Calculated properties

As measured, Co3S4 (Fd-3m) has a volume of 14.84 Å³/atom (diffraction). According to vdW-DF2, spinel Co3S4 has an atomic volume of 16.5 A^3/atom.
Experiment gives LiNiPO4 (Pnma) an optical gap of 5.1 eV (powder, main absorption edge in diffuse reflectance). According to LAK, LiNiPO4 in Pnma has a computed bandgap of 3.36 eV.
At the OFR2 level, CoP3 in Im-3 shows an elastic constant C33 of 340 GPa, an elastic constant C44 of 119 GPa and an elastic constant C66 of 119 GPa.
According to B3LYP, tetragonal SrC2 has a computed smallest direct gap of 4.40 eV.
According to HSE06, NaGe3P3 in Pmc2_1 (on the r2SCAN structure) has a computed smallest direct gap of 2.07 eV.
Measurements on K2Ti6O13 (C2/m) find a band gap of 3.5 eV (powder). At the BEEF-vdW level, jeppeite (K2Ti6O13) in C2/m shows a computed bandgap of 2.80 eV.
Measurements on Sb2Te2Se (R-3m) find a volume of 30.32 Å³/atom (302 K, diffraction). At the vdW-DF3-opt2 level, tetradymite-type Sb2Te2Se shows an atomic volume of 30.7 A^3/atom.
In experiments on CsAuI3 (I4/mmm), the volume is 41.49 Å³/atom (297 K, diffraction). According to rev-vdW-DF2, tetragonal CsAuI3 perovskite in I4/mmm has an atomic volume of 40.7 A^3/atom.
According to r2SCAN+rVV10, L12 PdAu3 has an E_coh of 4.06 eV/atom.
In experiments on ZnSe (F-43m), the formation enthalpy is -39.1 kcal/mol, or -0.848 eV/atom (stilleite, 298 K). At the HSE06 level, sphalerite ZnSe shows a formation energy from the elements of -0.88 eV/atom.
In experiments on CaF2 (Fm-3m), the highest zone-centre phonon is 323 cm⁻¹ (fluorite, single crystal, 300 K, Raman spectroscopy). According to LDA, α-CaF2 (remark: without LO-TO splitting) has a highest Γ-point phonon frequency of 339 cm-1.
Measurements on Pb5Ge3O11 (P3) find a C33 of 93 GPa (298 K, ultrasonic pulse superposition), a C44 of 22.4 GPa (298 K, ultrasonic pulse superposition) and a C66 of 21.1 GPa (298 K, ultrasonic). At the vdW-DF3-opt2 level, Pb5Ge3O11 in P3 shows an elastic constant C33 of 91.2 GPa, an elastic constant C44 of 19.9 GPa and an elastic constant C66 of 21.1 GPa.
When LaOCl (P4/nmm) is measured, a = 4.119, c = 6.883 Å (PbFCl type). According to vdW-DF2, matlockite-type LaOCl has a lattice constant a of 4.212 Å and a c lattice constant of 7.099 Å.
Experiment gives SrSO4 (Pnma) a formation enthalpy of -1453.1 kJ/mol (298 K). According to SCAN, celestine (SrSO4) in Pnma has a formation energy from the elements of -2.45 eV/atom.
Experiment gives ZnCO3 (R-3c) a bulk modulus of 124 GPa (compression equation of state). At the RPBE, Reuss's bound, as under hydrostatic pressure level, smithsonite (ZnCO3) in R-3c shows a bulk modulus B of 94 GPa.
Experimentally, Pr2O3 (P-3m1) has a = 3.85, c = 6 Å (A-type (hexagonal La2O3 type)). According to r2SCAN, A-type Pr2O3 has a lattice constant a of 3.895 Å and a c lattice constant of 6.087 Å.
According to r2SCANh, SeCl4 in C2/c has a computed bandgap of 3.88 eV.
As measured, Pd3P2S8 (P-3m1) has a volume of 22.54 Å³/atom (diffraction). According to r2SCAN, Pd3P2S8 in P-3m1 has an atomic volume of 24.4 A^3/atom.
According to PBE, Yb2CdS4 thiospinel has a formation energy from the elements of -1.36 eV/atom.
According to HSE06+D3, Li2B4O7 in I4_1cd has an ε_inf of 2.49.
Measurements on Cd3P2 (P42/nmc) find a = 8.754, c = 12.267 Å (D5_9). According to PBE0, α-Cd3P2 has a lattice constant a of 8.790 Å and a c lattice constant of 12.347 Å.
According to optB86b-vdW, CuF in F-43m has a lattice constant a of 4.821 Å.
In experiments on CdTeO3 (Pnma), the volume is 14.95 Å³/atom (293 K, diffraction). According to revTPSS, beta-CdTeO3 in Pnma has an atomic volume of 14.9 A^3/atom.
As measured, LiGaTe2 (I-42d) has a = 6.338, c = 11.701 Å (chalcopyrite, 300 K, powder XRD). At the PBE+D3 level, chalcopyrite LiGaTe2 shows a lattice constant a of 6.259 Å and a c lattice constant of 11.809 Å.